Simulation summary

| Formula | Symmetry | Case | Functional | Remark | Result | expt. |
|---|---|---|---|---|---|---|
| pyrochlore praseodymium stannate | - | - | G0W0 from r2SCAN | 4f levels left out | calculated difference between the direct and fundamental G0W0 band gaps without excitonic effects 0.00 eV | - |
| Ba2 Cd2 Cu2 S5 | No. 12 | - | DFT-r2SCAN | - | calculated smallest direct gap 0.95 eV | band gap = 2.21 eV (UV-vis diffuse reflectance) |
| wurtzite-stannite Cu2ZnGeS4 | Pmn21 | - | an optimally tuned hybrid with spin-orbit coupling | - | calculated Eg 1.91 eV | band gap = 2.02 eV (300 K, polarized absorption) |
| K1 Na2 Sb1 | No. 225 | - | DFT-HSE06 | - | calculated smallest direct gap 1.50 eV; calculated band gap including spin-orbit coupling 1.31 eV | band gap = 1.0 eV (cubic, AlCu2Mn type, p-type), band gap = 1.0 eV (cubic, p-type photocathode) |
| N3 Y1 Zr2 | No. 139 | native N interstitial | DFT-r2SCAN | - | binding energy of an extra nitrogen atom to the host lattice -1.56 eV; V(host + one N atom) − V(host) 10.4 Å^3; change in the cell's net magnetic moment due to a single nitrogen interstitial 0.00 μB | - |
| Ca1 Gd2 O4 | No. 62 | - | DFT-r2SCAN | - | magnetization M 0.00 μ_B/atom | - |
| Ag1 Pt1 Sn2 Sr2 | No. 26 | - | r2SCAN+rVV10 | - | bulk modulus 65 GPa | - |
| Ag1 As2 In3 Se2 | No. 115 | - | DFT-r2SCAN | - | volume per atom 28.3 A^3/atom | - |
| inverse spinel dizinc stannate | No. 74 | interstitial H | r2SCAN, against HSE06's band edges | - | defect formation energy of the +1 hydrogen interstitial at the valence band edge with respect to gaseous H2 -1.37 eV | - |
| chalcopyrite lithium indium ditelluride | No. 122 | (110) facet | RPBE | on (110), next to In and Te | activation barrier Ea for dissociating gaseous H2 on the surface, calculated with the RPBE functional 1.40 eV; H2 dissociation TS energy (RPBE) 1.40 eV; RPBE energy of H2 fragments coadsorbed on neighboring sites 1.17 eV | - |
| B8 P8 Si15 Ta1 | No. 5 | (22-1) facet | DFT-r2SCAN | may be polar | γ_surf 1.72 J m⁻² | - |
| Ag2GaAlO4 | P2/m | - | DFT-r2SCAN | - | volume per atom 11.5 A^3/atom | - |
| In5 Si1 | No. 65 | - | DFT-r2SCAN | - | magnetization M 0.00 μ_B/atom | - |
| C1 Nb1 Ta1 | No. 156 | (01-11) facet | DFT-r2SCAN | - | γ_surf 2.58 J m⁻² | - |
| Sc5Se4S | I4/m | - | DFT-r2SCAN | - | formation energy from the elements -1.87 eV atom⁻¹ | - |
| Ba2 Mn1 O6 Ru1 | No. 12 | - | DFT-r2SCAN | - | magnetization M 0.00 μ_B/atom | - |
| Ga2 Sn1 Te1 | No. 122 | (110) facet | DFT-r2SCAN | on (110), C next to Ga, H to Ga and Sn | dissociative chemisorption energy of CH4 with fragments on neighbouring sites at the r²SCAN level 0.57 eV | - |
| Ag1 La3 S7 Si1 | No. 173 | - | an optimally tuned hybrid with spin-orbit coupling | - | calculated Eg 3.15 eV | - |
| Hf1 N3 Zr2 | No. 164 | - | r2SCAN+rVV10 | - | volume per atom 11.8 A^3/atom | - |
| C3 Mo2 Y2 | No. 12 | - | DFT-r2SCAN | - | shear modulus μ 106 GPa; E 262 GPa | - |
| As2 Be1 Ge1 | No. 122 | - | DD-RSH-CAM with spin-orbit coupling | - | calculated Eg^dir − Eg (DD-RSH-CAM) 0.37 eV | - |
| strontium gallium tantalate | No. 87 | - | DFT-HSE06 | - | magnetization M 0.00 μ_B/atom | - |
| Pt1 Zn1 Zr1 | No. 62 | - | DFT-r2SCAN | - | shear modulus μ 28 GPa; E 80 GPa | - |
| Na2HgSiTe4 | I-4 | - | r2SCAN+rVV10 | - | calculated Eg 1.80 eV | - |
| N1 Nd3 Se3 | No. 62 | - | G0W0 from r2SCAN | 4f levels left out | smallest direct quasiparticle gap from G0W0 on top of r2SCAN 2.14 eV; G₀W₀/r²SCAN gap difference Eg(direct) − Eg(fundamental) 0.00 eV | - |
| Lu6UO12 | R-3 | - | DFT-HSE06 | - | calculated smallest direct gap 3.63 eV | - |
| V4C | I41/amd | interstitial S | DFT-r2SCAN | with one C atom pushed out of its site | V(host + one S atom) − V(host) 13.4 Å^3 | - |
| Ge64 Ni1 | No. 166 | - | DFT-r2SCAN | - | mass density 5.32 g/cm^3; energy above the lowest-energy combination of other phases 29 meV/atom; crystal binding energy relative to isolated atoms 3.87 eV atom⁻¹ | - |
| kagome-staircase nickel orthovanadate | - | - | DFT-HSE06 | - | volume per atom 10.7 A^3/atom | volume = 10.74 Å³/atom (diffraction) |
| Cu2 Ru1 Zn5 | No. 139 | - | DFT-r2SCAN | - | mass density 8.91 g/cm^3; energy above the lowest-energy combination of other phases 6 meV/atom; crystal binding energy relative to isolated atoms 2.81 eV atom⁻¹; DOS at the Fermi level 0.31 per eV per atom | - |
| Ba3 Mo1 O9 Sc2 | No. 164 | neutral vacancy on the O sublattice | DFT-r2SCAN | unsure | change in total cell magnetization due to one vacancy 0.00 μB | - |
| Gd1 Li1 Te2 | No. 156 | - | DFT-r2SCAN | the magnetic order is undecided | magnetization M 1.75 μ_B/atom | - |